DFT results

## cubic GaMn2V in Fm-3m
DFT-PBE results
calculated band gap: 0.0 eV

## LuOBr in Pmmn
rev-vdW-DF2 results
energy of formation: -2.9 eV per atom

## monoclinic HSiSr2 in P2_1/m
DFT-r2SCAN results
density: 3.33 g/cm³
cohesive energy: 3.08 eV/atom

## tetragonal lithium tetrahydroxyborate (LiH4BO4) in I-4
DFT-r2SCAN results
volume: 8 Å³ per atom
measured: LiH4BO4 (Pbca): volume = 7.80 Å³/atom (diffraction)

## tetragonal AcAgSe2 in I4/mcm
r²SCAN+rVV10 results
volume: 25 Å³ per atom

## CaMoO3 in Pnma, bands: r2scan
DFT-r2SCAN results
width W of the frontier d bands: 3.04 eV
strongest hopping in the frontier d bands: 0.378 eV
spread of the frontier d orbitals' levels: 0.24 eV

## tetragonal S4SiSr2 in I-42d
DFT-PBE results
calculated band gap: 3.0 eV
measured: S4SiSr2 (P21/m): optical gap = 4.35 eV (roughly, the onset of absorption, at an unstated temperature, by diffuse reflectance, on a powder)

## Mn2Co6C in Pm-3m
DFT-r2SCAN results
largest atomic moment: 3.67 μB
magnetisation: 1.87 T
size of the spin polarisation at Fermi level: 49 %
lead of parallel spins over the best other order: 26 meV per magnetic atom

## hexagonal technetium mononitride (TcN) in P6_3mc, no spin
DFT-r2SCAN results
volume: 11 Å³ per atom

## H6Si2O in P21
r²SCAN+D4 results
energy of formation: -0.5 eV per atom

## YNb2Si2 in I4/mmm
DFT-r2SCAN results
energy of formation: -0.7 eV per atom

## rhombohedral cobalt metatitanate (CoTiO3) in R3c
r²SCAN+U results
volume: 10 Å³ per atom
measured: CoTiO3 (R-3): volume = 10.31 Å³/atom (diffraction)

## tetragonal Fe2Mn2NiZn in P4/nmm
DFT-r2SCAN results
net moment: 0.0 μB per atom

## orthorhombic AlCsPbTe3 in Cmcm
DFT-r2SCAN results
energy of formation: -0.8 eV per atom

## monoclinic K3P7S19 in P2_1
DFT-r2SCAN results
electronic permittivity by r2SCAN: 4.78

## triclinic CsGaS6Sn2 in P1
DFT-r2SCAN results
net moment: 0.0 μB per atom